{"formula": "ZrTiN2", "sg": "P3m1", "xc": "PBE", "DOS near EF (about ±0.4 eV) [states/eV per atom]": 0.394}
{"formula": "PtMn", "sg": "P4/mmm", "xc": "r²SCAN", "DOS near EF (about ±0.4 eV) [states/eV per atom]": 0.335, "max. atomic spin moment ms [μB]": 4.027, "measured": "ordered moment = 4.3 μB (for Mn, neutron diffraction)"}
{"formula": "WNbS3Te", "sg": "P-6m2", "case": "[11-20] axis strained by -2.4%, remaining dimensions unchanged", "xc": "PBE+D3(BJ)", "DOS near EF (about ±0.4 eV) [states/eV per atom]": 0.370, "strain energy per atom [meV atom⁻¹]": 6.736, "axial stress under uniaxial loading (tensile positive) [GPa]": -4.639}
{"formula": "CoIrSi4", "sg": "R-3m", "xc": "PBE", "DOS near EF (about ±0.4 eV) [states/eV per atom]": 0.348}
{"formula": "Fe2GaO4", "sg": "Imma", "case": "(001) plane strained biaxially by -2.4%", "xc": "PBE", "remark": "doubtful", "DOS near EF (about ±0.4 eV) [states/eV per atom]": 0.507, "spin polarization near the Fermi level [%]": 4.48}
{"formula": "Ge3Ga2Te6", "sg": "R3m", "case": "+2% biaxial strain in the (0001) plane, other dimensions held", "xc": "vdW-DF-cx", "DOS near EF (about ±0.4 eV) [states/eV per atom]": 0.331, "strain energy per atom [meV atom⁻¹]": 7.896, "mean in-plane normal stress in the tension-positive convention [GPa]": 2.124}
{"formula": "Hf3Ta2Se8Te2", "sg": "P3m1", "xc": "PBE+D3(BJ)", "DOS near EF (about ±0.4 eV) [states/eV per atom]": 0.381}
{"formula": "rock-salt InN", "sg": "Fm-3m", "case": "started as rocksalt", "xc": "PBE+rVV10L", "DOS near EF (about ±0.4 eV) [states/eV per atom]": 0.037}
{"formula": "Ni2MnIn", "sg": "P42/mmc", "xc": "PBE", "DOS near EF (about ±0.4 eV) [states/eV per atom]": 0.682, "spin polarization near the Fermi level [%]": -29.19, "max. atomic spin moment ms [μB]": 3.702, "measured": "Ni2MnIn (Fm-3m): ordered moment = 3.7 μB (for Mn, 15 K, XMCD)"}
{"formula": "ZrTiSn2Te8", "sg": "P2/m", "case": "+1.6% biaxial strain in the (100) plane", "xc": "LDA", "DOS near EF (about ±0.4 eV) [states/eV per atom]": 0.585, "strain energy per atom [meV atom⁻¹]": 2.804, "mean in-plane normal stress in the tension-positive convention [GPa]": 0.872}
{"formula": "FeNiO2", "sg": "C2/m", "case": "-0.75% [010] uniaxial strain", "xc": "PBEsol", "remark": "doubtful", "DOS near EF (about ±0.4 eV) [states/eV per atom]": 0.724}
{"formula": "Pt4CuAl10", "sg": "I4/mmm", "xc": "LDA", "DOS near EF (about ±0.4 eV) [states/eV per atom]": 0.366}
{"formula": "Pb3ZrNb2O9", "sg": "Pm", "case": "constrained to the Pb3ZrTi2O9 lattice", "xc": "SCAN", "DOS near EF (about ±0.4 eV) [states/eV per atom]": 0.300}
{"formula": "Mg5In2", "sg": "C2/m", "xc": "PBEsol", "DOS near EF (about ±0.4 eV) [states/eV per atom]": 0.361}
{"formula": "WTi3Se2Te6", "sg": "P3m1", "xc": "PBE", "DOS near EF (about ±0.4 eV) [states/eV per atom]": 0.577}
{"formula": "KMnP2S7", "sg": "C2", "xc": "PBE", "DOS near EF (about ±0.4 eV) [states/eV per atom]": 0.174, "max. atomic spin moment ms [μB]": 3.462}
{"formula": "WMo2ReSe8", "sg": "Pmm2", "xc": "optB86b-vdW", "DOS near EF (about ±0.4 eV) [states/eV per atom]": 0.226}
{"formula": "Mo3ReS8", "sg": "Imm2", "case": "+2% biaxial strain in the (001) plane", "xc": "r2SCAN+rVV10", "remark": "doubtful", "DOS near EF (about ±0.4 eV) [states/eV per atom]": 0.244}
{"formula": "Fe6Co2PtNi3", "sg": "Pm", "case": "+2.4% equibiaxial strain in (001), other strain components zero", "xc": "PBE", "DOS near EF (about ±0.4 eV) [states/eV per atom]": 0.963, "spin polarization near the Fermi level [%]": -56.60, "max. atomic spin moment ms [μB]": 2.765, "mean in-plane normal stress in the tension-positive convention [GPa]": 8.766}
{"formula": "NbTi3Si8", "sg": "Pmm2", "case": "-1% [100] uniaxial strain", "xc": "PBE", "remark": "doubtful: the average over energy may be far from the value at the Fermi level itself, and can even change the other way", "DOS near EF (about ±0.4 eV) [states/eV per atom]": 0.325}
{"formula": "CuAl5", "sg": "P-3m1", "case": "[0001] axis strained by -4.5%, remaining dimensions unchanged", "xc": "optB86b-vdW", "DOS near EF (about ±0.4 eV) [states/eV per atom]": 0.347, "strain energy per atom [meV atom⁻¹]": 13.85, "axial stress under uniaxial loading (tensile positive) [GPa]": -5.969}
{"formula": "TiMoS2Se2", "sg": "P3m1", "xc": "LDA", "remark": "doubtful: the average over energy may be far from the value at the Fermi level itself, and can even change the other way", "DOS near EF (about ±0.4 eV) [states/eV per atom]": 0.300}
{"formula": "NbWMo2S8", "sg": "P-6m2", "case": "at 1.5 GPa", "xc": "PBE+D3(BJ)", "DOS near EF (about ±0.4 eV) [states/eV per atom]": 0.187}
{"formula": "ZrMo5N6", "sg": "C2/m", "case": "(001) plane strained biaxially by +0.8%", "xc": "PBEsol", "DOS near EF (about ±0.4 eV) [states/eV per atom]": 0.400, "strain energy per atom [meV atom⁻¹]": 2.472, "mean in-plane normal stress in the tension-positive convention [GPa]": 5.066}